Calculated properties

| formula | space group | case | functional | remark | result | observed |
|---|---|---|---|---|---|---|
| ordered CdS0.5Se0.5 | P3m1 | - | PBEsol | - | lattice constant a 4.215 Å; lattice constant c 6.884 Å; density 5.265 g/cm³; mean distance to the nearest neighbour 2.555 Å | - |
| MoSeTe | P-3m1 | -3.6% biaxial strain in the (0001) plane | PET-OMAD-S+D3(BJ) (machine-learned potential) | - | lowest optical phonon at the zone centre (negative if imaginary) 32.42 cm⁻¹ | - |
| Cd2ZnSTe2 | Imm2 | -2% biaxial strain in the (001) plane | LDA | - | longest distance from Cd to its first shell of neighbours 2.727 Å; strain normal to the (001) plane 2.678 % | - |
| ordered AlTe0.5Se0.25S0.25 | - | 2D sheet | LDA | doubtful | ionization potential 5.22 eV | - |
| HfSSe | P3m1 | +3% biaxial strain in the (0001) plane | PET-OMat-S+D3(BJ) (machine-learned potential) | - | energy relative to the unstrained cell 18.59 meV/atom; mean in-plane stress, positive in tension 4.155 GPa | - |
| Na3Cl2I | P-3m1 | +2.4% biaxial strain in the (0001) plane, other dimensions held | GW (G₀W₀@LDA) | - | calculated band gap 5.07 eV | - |
| hcp Mg | P63/mmc | - | LDA | - | calculated band gap 0.00 eV | band gap 0 eV (a metal, no gap) |
| ordered W0.25Mo0.75S1.25Se0.75 | Pm | - | PET-OMat-S+D3(BJ) (machine-learned potential) | - | volume 18.4 Å³ per atom | - |
| Bi3TeSe2 | P-3m1 | - | PBE+D3(BJ) | - | lattice constant a 4.293 Å; lattice constant c 22.87 Å; density 8.302 g/cm³; mean distance to the nearest neighbour 2.970 Å; shortest distance from Bi to its first shell of neighbours 2.885 Å; longest distance from Bi to its first shell of neighbours 3.386 Å | a = 4.264, c = 23.25 Å (telluronevskite) |
| ordered MgS0.6Se0.4 | I-4m2 | - | PET-OMAD-S (machine-learned potential) | - | volume 23.9 Å³ per atom | - |
| CSi7 | Amm2 | - | PET-OMat-S (machine-learned potential) | - | shear modulus (Hill average) 64.02 GPa; Young's modulus (Hill average) 157.2 GPa; Poisson's ratio (Hill average) 0.227; Vickers hardness (empirical estimate) 9.667 GPa; longitudinal speed of sound in a polycrystal 8.584 km/s; transverse speed of sound in a polycrystal 5.099 km/s | - |
| ZnAl | Pm-3m | on the lattice of ZnRh | PBEsol | - | density of states within about 0.2 eV of the Fermi level 0.307 states/eV per atom; mean Fermi velocity 16.24 10⁵ m/s; elastic constant C11 116.5 GPa; elastic constant C12 173.1 GPa; elastic constant C44 61.88 GPa | - |
| KYHf2O6 | P4/mmm | - | PBE | doubtful | mean electron mass 0.53 electron masses | - |
| V2O2Te | I4_1md | at 15 GPa | PBEsol | - | lattice constant a 5.312 Å; lattice constant c 8.610 Å; density 7.149 g/cm³; mean distance to the nearest neighbour 2.033 Å; shortest distance from Te to its first shell of neighbours 2.576 Å; longest distance from Te to its first shell of neighbours 2.576 Å | - |
| Zr6Co7Al16 | Fm-3m | +0.5% uniaxial strain along [001] | EAM (force field) | - | energy relative to the unstrained cell 0.039 meV/atom; uniaxial stress, positive in tension 0.172 GPa | - |
| AlBNSb | Pmm2 | - | PBEsol | - | volume 14.4 Å³ per atom | - |